Simulation summary

| crystal | symmetry | case | theory | remark | result | experimental value |
|---|---|---|---|---|---|---|
| hexagonal ordered Sn0.5Ge0.5 | P6_3mc, #186 | - | LDA | - | E_f 0.04 eV per atom | - |
| NiSe | P4/nmm | sheet, 2 layers | LDA | - | computed band gap Eg 0.00 eV | - |
| trigonal Pb2SnS2Se | P3m1, #156 | - | PBE | - | computed band gap Eg 0.15 eV | - |
| orthorhombic ordered GeS0.5Se0.5 | Pmc2_1, #26 | ultrathin sheet, 3L | LDA | - | computed band gap Eg 0.92 eV | bulk GeS0.5Se0.5 (alloy, Pnma): band gap = 1.28 eV (optical absorption) |
| (110) zinc-blende ZnSe surface | - | 10.1 Å thick | AM05 | doubtful: it includes the strain energy of another functional's geometry | surface energy σ 0.40 J/m^2 | surface energy = 0.6 J/m² ((110) face, fracture energy, fracture experiments) |
| tetragonal IrCoAl2 | P4/mmm, #123 | point defect Au_Co, 12.5% Au substitution | PBEsol | - | unit-cell edge length a 2.949 Å; lattice parameter c 5.812 Å; ⟨d⟩ from the doped site to its 8 NNs 2.583 Å; per-atom volume change ΔV/V0 2.199 % | - |
| Au | - | (111) film, about 12 Å thick, with Pd for the outermost Au | PBEsol | - | work function 5.26 eV | - |
| (11-20) hexagonal RuPt surface | P-6m2, #187 | 9.6 Å thick | r²SCAN+rVV10 | doubtful: it includes the strain energy of another functional's geometry | surface energy σ 2.85 J/m^2 | - |
| C15 LuFe2 | Fd-3m | Ru substituting for Fe, 1 in 16 | PBE | - | unit-cell edge length a 7.167 Å; ⟨d⟩ from the doped site to its 6 NNs 2.583 Å; per-atom volume change ΔV/V0 1.139 % | - |
| trigonal Hf2NbZr3C3N3 | P31m, #157 | - | SevenNet-l3i5 (machine-learned potential) | - | E_f -1.20 eV per atom | - |
| ScY2AlN4 | P-42m | - | PBEsol | - | unit-cell edge length a 4.973 Å; lattice parameter c 4.807 Å | - |
| (110) tetragonal Li2CaSi surface | P4/mmm, #123 | 10.0 Å thick | PBE | doubtful | density of states N(E) averaged over approximately EF ± 0.2 eV 0.867 states/eV per atom | - |
| triclinic Sn3Se2S4 | P-1, #2 | ultrathin sheet, 1L | PBE+D3(BJ) | - | E_f -0.41 eV per atom | - |
| CaB6 | Pm-3m | (110) surface, 14.6 Å film | HSE06 | - | computed band gap Eg 0.00 eV | bulk CaB6 (cubic hexaboride, Pm-3m): band gap = 1.15 eV (single crystal, ARPES combined with RIXS and x-ray absorption) |
| (110) orthorhombic InGa2N3 surface | Cmc2_1, #36 | 9.9 Å thick | HSE06@PBE | - | ionization potential (IP) 6.24 eV | - |
| Mo4S2Se3Te3 | P3m1 | neutral Te vacancy (site 2 of 3), 36-atom cell | r²SCAN+rVV10 | - | average outward breathing displacement of the defect's nearest neighbours -0.067 Å; greatest distance moved by any host atom 0.076 Å | - |